- orthorhombic MgSiN₂: HSE06 electron band mass 0.36 m0
- CO₂ [R3̄m], at p = 1 GPa: PET-OMat-S+D3(BJ) (machine-learned potential) atomic volume 14 Å^3/atom; vs measured: CO2 (Pa-3) at ambient pressure: volume = 14.82 Å³/atom (150 K, diffraction)
- Zn2SbFe3O8 [R-3m]: r2SCAN mass per unit volume 5.776 g cm⁻³, average nearest-neighbour interatomic distance 1.997 Å, lattice constant a 5.966 Å, c 15.34 Å, avg. NN distance at the Fe site (6 neighbors) 2.093 Å
- BaZrIrAl [F4̄3m]: rSCAN atomic volume 21 Å^3/atom
- CrWRh₁₀ [Cm], in the CrWCo₁₀ lattice: HSE06 calculated E_gap 0.0 eV
- BaCu2TiS4 [I222], at 3 GPa: r2SCAN lattice constant a 5.948 Å, lattice parameter b 7.166 Å, c 8.038 Å, mass per unit volume 4.270 g cm⁻³, average nearest-neighbour interatomic distance 2.313 Å
- CdSiO3 [P21/c], +2% uniaxial strain along [010]: PBEsol+D3 electron band mass 0.37 m0
- Cr₂TaMoC₄ [Pmm2], +0.75% uniaxial deformation along [010]: PBEsol N(E) within ~0.2 eV of E_F 0.473 states/eV per atom, strain energy 1.128 meV atom⁻¹, axial stress under uniaxial loading (tensile positive) 5.364 GPa
- Sc5Co4Pb [P4/mmm]: HSE06 (remark: doubtful: it relaxed to a cell whose proportions differ from the given one's by over 8%) N(E) within ~0.2 eV of E_F 0.284 states/eV per atom, spin polarisation near the Fermi level 6.99 %, largest single-site spin moment (m_max) 1.702 μ_B
- In₄BAs₄Sb [R3m]: r2SCAN formation enthalpy 0.0 eV/atom
- cotunnite-type PbBr₂ [Pnma]: DD-RSH-CAM calculated E_gap 4.6 eV; vs measured: optical gap = 3.97 eV (8 K, polarized reflectance)
- MgBi₂O₆ [P3̄1m]: MACE-MPA-0 (machine-learned potential) VRH shear modulus G 38.98 GPa, modulus of elasticity (Hill average) 103.5 GPa, C11 190.9 GPa, C12 105.9 GPa, C13 59.16 GPa, C33 116.4 GPa